[r2SCAN+rVV10] Cd2ZnBe7Te10 (space group Pmm2, #25): shear modulus = 30 GPa, Young's modulus = 77 GPa
[DFT (r2SCAN)] Al2SiCN2 (space group Cmc2_1, #36): shear modulus = 148 GPa, Young's modulus = 360 GPa
[DFT (r2SCAN)] RbNaMgBr3Cl (space group Pmc2_1, #26): shear modulus = 13 GPa, Young's modulus = 32 GPa
[DFT-PBEsol] Sc6O5 (space group C2/m, #12): shear modulus = 93 GPa, Young's modulus = 236 GPa
[DFT-PBEsol] cubic SrVO3 (space group Pm-3m): shear modulus = 120 GPa, Young's modulus = 300 GPa [measured: shear modulus 90 GPa, Young's modulus 224 GPa]
[r2SCAN+rVV10] MgAl(BO3)(CO3) (space group R3, #146): shear modulus = 92 GPa, Young's modulus = 229 GPa
[r2SCAN+rVV10] LiInAlGeSb (space group R3m, #160): shear modulus = 34 GPa, Young's modulus = 84 GPa
[DFT (r2SCAN)] AcHO (space group P4/nmm, #129): shear modulus = 27 GPa, Young's modulus = 71 GPa
[DFT (r2SCAN)] LuScAl6 (space group Fm-3m, #225): shear modulus = 77 GPa, Young's modulus = 181 GPa
[DFT (r2SCAN)] K2SiS4 (space group P-1, #2): shear modulus = 10 GPa, Young's modulus = 25 GPa
[DFT (r2SCAN)] NdYO2(O2) (space group Cm, #8): shear modulus = 59 GPa, Young's modulus = 156 GPa
[r2SCAN+rVV10] LiGaGeSe4 (space group I-4, #82): shear modulus = 19 GPa, Young's modulus = 47 GPa
[DFT (r2SCAN)] LuBeAsTe (space group P3m1): shear modulus = 47 GPa, Young's modulus = 114 GPa
[DFT (r2SCAN)] LaNiO (space group R-3m, #166): shear modulus = 37 GPa, Young's modulus = 100 GPa
[r2SCAN+rVV10] SrAgP (space group P63/mmc): shear modulus = 42 GPa, Young's modulus = 103 GPa
[r2SCAN+rVV10] stannite Cu2HgSiTe4 (space group I-42m): shear modulus = 24 GPa, Young's modulus = 63 GPa
[r2SCAN+rVV10] La2CuSbS5 (space group Pnma, #62): shear modulus = 25 GPa, Young's modulus = 67 GPa
[DFT (r2SCAN)] YB2C2 (space group P4/mbm, #127): shear modulus = 131 GPa, Young's modulus = 318 GPa [measured: shear modulus 87 GPa (polycrystal), Young's modulus 207 GPa (polycrystal)]
[DFT (r2SCAN)] Cs6Rb2HfSnO8 (space group Pc, #7): shear modulus = 11 GPa, Young's modulus = 28 GPa
[r2SCAN+rVV10] Li2Te (space group P63/mmc): shear modulus = 19 GPa, Young's modulus = 46 GPa
[DFT (r2SCAN)] Mn4Co8ZnGaSn2 (space group P4/mmm, #123): shear modulus = 90 GPa, Young's modulus = 228 GPa
[DFT (r2SCAN)] BaGe2O5 (space group Cmce, #64): shear modulus = 63 GPa, Young's modulus = 159 GPa
[DFT (r2SCAN)] Cu2BeSiO4 (space group Pc, #7): shear modulus = 53 GPa, Young's modulus = 143 GPa
[r2SCAN+U] Rh4NbV3O16 (space group P1, #1): shear modulus = 77 GPa, Young's modulus = 205 GPa